First-principles data

According to GGA-PBEsol, Al2Ni (space group I4/mmm) has an atomic volume of 13.1 A^3/atom.
At the GGA-PBE level, CrHgSr2S4 (space group P4/mmm) (shear strain of +3% between the [001] and [100] directions) shows a magnetic moment of 0.00 μB/atom.
According to r²SCAN, antifluorite Ca2Si has a calculated lowest direct band-gap energy E_dir of 0.784 eV. In experiments on Ca2Si (Pnma), the band gap is 0.9 eV (298 K, from conductivity slope or optical absorption edge, not stated which).
At the PBE+U level, NbCr3Li2O8 (space group Cc) shows a calculated k-mesh bandgap (can be wider than the actual bandgap, values under 0.1 eV given as 0) of 2.28 eV.
At the SevenNet-l3i5 (machine-learned potential) level, HgCdSe2 (space group P4/mmm) (P4/mmm before relaxation) shows a ΔE_f of -0.26 eV/atom.
At the LDA level, AlRu2Ta (space group P4/mmm) (shear strain of +3.6% between the [100] and [001] directions) shows a calculated E_gap of 0.00 eV.
At the GGA-PBE level, Ti4Hf4Si5 (space group Cmmm) shows a calculated E_gap of 0.00 eV.
According to PBE+D3, Hg4PbS5 (space group Imm2) has a hole effective mass (harmonic mean over directions) of 1.695 mₑ.
According to r²SCAN, an isolated sheet of GaS has a calculated lowest direct band-gap energy E_dir of 3.028 eV.
At the r2SCAN+rVV10 level, Ga2Pb2Te5 (space group P-3m1) shows an atomic volume of 30.1 A^3/atom.
According to GGA-PBE, Zn3MgO4 (space group P3m1) (biaxially strained by +1% in the (0001) plane) has a strain-induced change in total energy of 1.639 meV per atom and a mean in-plane stress σ_∥ (positive = tensile) of 2.012 GPa.
At the GGA-PBEsol level, RhSr2O4 (space group I4/mmm) (15 GPa) shows a unit-cell parameter a of 3.764 Å, a lattice constant c of 12.16 Å, a calculated density of 6.598 g/cc, an average nearest-neighbor distance ⟨d_NN⟩ of 2.037 Å, a distance from strontium to the closest atom in its first coordination shell of 2.311 Å and a d_max from Sr to its first coordination shell of 2.671 Å. In experiments on RhSr2O4 (K2NiF4 type, I4/mmm) at ambient pressure, a = 3.85, c = 12.9 Å (sample not phase-pure, X-ray diffraction).
According to CHGNet 0.3.0 (machine-learned potential), FeScGe (space group P-62m) has an atomic volume of 15.9 A^3/atom.
At the r2SCAN+D3(BJ) level, VOCl (space group Pmmn) (+2.25% biaxial strain in the (001) plane) shows a magnetic moment of 0.67 μB/atom.
According to PET-MAD-S 1.6 (machine-learned potential), PdPtF8 (space group C2) ([100] axis strained uniaxially by +1%) has an atomic volume of 12.8 A^3/atom.
According to PBE+D3(BJ), P2Se3 (space group P2_1/c) ([100] axis strained uniaxially by -1.2%) has a strain-induced change in total energy of 0.957 meV per atom and a uniaxial tensile stress (negative in compression) of -0.855 GPa.
According to HSE06@PBE, Mo2W2STe7 (space group Pm) ([100] axis strained uniaxially by +2%) has a calculated E_gap of 1.04 eV.
At the EAM (force field) level, Au3Cu4 (space group Imm2) (remark: doubtful: it relaxed to a cell whose proportions differ from the given one's by over 8%) shows a softest optical mode frequency at q = 0 (negative if unstable) of 38.34 1/cm.
At the GGA-PBE level, cubic HfSrO3 shows a calculated density of 7.358 g/cc, an average nearest-neighbor distance ⟨d_NN⟩ of 2.241 Å, a unit-cell parameter a of 4.139 Å and an average distance from the Sr site to its 12 nearest neighbors of 2.926 Å. As measured, HfSrO3 (Pm-3m) has a = 4.08 Å (perovskite, cubic perovskite cell). As measured, HfSrO3 (orthorhombic perovskite, Pnma) has a density of 7.6 g/cm³.
According to HSE06@PBE, CaMgGe (space group F-43m) (-1% biaxial strain in the (111) plane) has a calculated lowest direct band-gap energy E_dir of 1.725 eV.
According to GGA-PBEsol, Pb2ZrTiO6 (space group P4mm) (+1.2% biaxial strain in the (001) plane) has a strain-induced change in total energy of 2.177 meV per atom and a mean in-plane stress σ_∥ (positive = tensile) of 2.219 GPa.
According to PBE+D3(BJ), Nb2S3Se (space group P-6m2) (ordered P-6m2 structure with 20% unlike-atom pairs) has a calculated density of 5.174 g/cc, an average nearest-neighbor distance ⟨d_NN⟩ of 2.486 Å, a unit-cell parameter a of 3.334 Å and a lattice constant c of 24.07 Å.
At the GGA-PBEsol level, an isolated sheet of ZrSSe (with the lattice vectors of SnSSe) (remark: doubtful) shows an electron affinity of 5.21 eV.
According to PET-OMAD-S (machine-learned potential), In4Al2As5Sb (space group Cm) (+1% biaxial strain in the (100) plane) has a strain-induced change in total energy of 1.793 meV per atom and a mean in-plane stress σ_∥ (positive = tensile) of 1.045 GPa.
At the GGA-PBEsol level, rock-salt MgS shows a unit-cell parameter a of 5.178 Å, a calculated density of 2.696 g/cc, an average nearest-neighbor distance ⟨d_NN⟩ of 2.589 Å, a distance from sulfur to the closest atom in its first coordination shell of 2.589 Å and a d_max from S to its first coordination shell of 2.589 Å. Measurements on it find a = 5.19 Å (NaCl, 298 K) and a density of 2.66 g/cm³ (calculated from X-ray cell).
At the MACE-MPA-0 (machine-learned potential) level, Zr3SrBa2O9 (space group Pmm2) shows a bulk modulus of 145 GPa.
At the GGA-PBEsol level, an isolated sheet of GeSnS2Se2 (uniaxial strain ε_xx = +2.4%, x ∥ shortest lattice vector) shows an ionization potential of 6.09 eV.
At the HSE06@PBE level, Al5GaP6 (space group P31m) shows a calculated lowest direct band-gap energy E_dir of 2.906 eV.
At the HSE06@PBE level, SiGeN2O (space group P2_1) (biaxially strained by +1% in the (100) plane) shows a calculated E_gap of 5.27 eV.
According to GGA-PBE, Ta3S2 (space group Aem2) (biaxially strained by +1.5% in the (100) plane) has an atomic volume of 18.9 A^3/atom. Experimentally, unstrained Ta3S2 (Aem2) has a volume of 18.05 Å³/atom (diffraction).
At the GGA-PBE level, Al4N3P (space group Pm) shows an atomic volume of 12.7 A^3/atom.
At the GGA-PBE level, CdSiO3 (space group R32) shows an atomic volume of 10.6 A^3/atom. Experimentally, CdSiO3 (P21/c) has a volume of 12.62 Å³/atom (293 K, diffraction).